First-principles data

CaNi2Si2 (I4/mmm), (100) surface, 8.0 Å film by PBE → work function φ 4.09 eV
HfNbS4 (P2/m), sheet, 2 layers by PBE+D3(BJ) → work function φ 5.37 eV
NiFe (R-3m), (11-20) surface, 7.4 Å film by PBEsol → work function φ 4.35 eV
SrAl<sub>4</sub> (No. 139), (100) surface plane, thickness t = 6.6 Å by r2SCAN+D4 → work function φ 3.92 eV [lab value: SrAl4 (body-centred tetragonal, I4/mmm): work function 3.05 eV (film, (001) face, UPS secondary electron cutoff)]
MgAg<sub>2</sub>La, (110) thin film, ~10 Å thick, indexed on the ordered crystal's axes by PBE → work function φ 2.70 eV
CoPtAuCu (No. 25), (110) surface plane, thickness t = 8.9 Å by PBEsol → work function φ 5.13 eV
ε-Au<sub>3</sub>In, (100) surface plane, thickness t = 4.8 Å by PBE → work function φ 4.68 eV
In, (110) thin film, approximately 13 Å thick, with Ag on the outermost In sites by LDA → work function φ 4.56 eV